First-principles data

CaZnOS in P63mc, +1.5% uniaxial strain along [11-20] | PBEsol | volume 17.0 Å³/atom
Pb₃Zn₂Te₅ in #119 | r2SCAN+rVV10 | volume 38.0 Å³/atom
HfSe₂Cl₂ in #2 | PET-OMAD-S+D3(BJ) (machine-learned potential) | volume 22.9 Å³/atom
Ga₂AlP₃ in #119, under 6 GPa pressure | GFN1-xTB (tight binding) | volume 20.5 Å³/atom
MgNb₂Ni₃ in #123 | PBEsol | volume 13.7 Å³/atom
Ga₂AlBAs₄ in #156 | OFR2 | volume 20.4 Å³/atom
CaMgAu₂Al in #22 | WC | volume 21.1 Å³/atom
In₄GaAsBi₄ in #44 | PBEsol | volume 34.6 Å³/atom
BaSrMg₂Si₂ in #99 | HSE06 | volume 27.1 Å³/atom
In4NSb3 in P3m1 | vdW-DF | volume 33.5 Å³/atom
VO in #189 | PBEsol (remark: doubtful) | volume 9.4 Å³/atom; vs observed: VO (Fm-3m): volume = 8.74 Å³/atom (diffraction)
Ga₂SnSi₃O₁₁ in #1 | HSE06+D3(BJ) | volume 13.5 Å³/atom
Pb₆MgSe₇ in #139 | r²SCAN | volume 28.5 Å³/atom
GaAl₄As₅ in #82 | PET-MAD-S 1.6 (machine-learned potential) | volume 22.9 Å³/atom
hexagonal close-packed Ti, +1% isotropic strain within the (10-10) plane | optB86b-vdW | volume 17.1 Å³/atom; vs observed: unstrained Ti (P63/mmc): volume = 17.66 Å³/atom (diffraction)
Si₄C₃Ge in #25, under 12 GPa pressure | HSE06 | volume 11.5 Å³/atom
K2GeF6 in Fm-3m | SevenNet-l3i5 (machine-learned potential) | volume 16.3 Å³/atom; vs observed: K2GeF6 (P-3m1): volume = 14.13 Å³/atom (diffraction)
skippenite (Bi₂Se₂Te) | PET-OMat-S+D3(BJ) (machine-learned potential) | volume 30.1 Å³/atom; vs observed: volume = 29.43 Å³/atom (diffraction)
orthorhombic tridymite (SiO₂) in #20, +1% isotropic strain within the (001) plane | Tersoff (force field) | volume 15.9 Å³/atom; vs observed: unstrained SiO2 (C2221): volume = 15.08 Å³/atom (diffraction)
Ba₂AgAu in #156 | rSCAN | volume 44.4 Å³/atom
Mg3InN in Pm-3m | OFR2 | volume 16.3 Å³/atom
SrSbO₂Cl in #63 | MACE-MPA-0 (machine-learned potential) | volume 19.6 Å³/atom
La2AuAg3 in Pmm2, at 4 GPa | r²SCAN | volume 23.1 Å³/atom
LaCu2Ga3 in P6/mmm, -0.8% biaxial strain in the (10-10) plane | HSE06 | volume 17.5 Å³/atom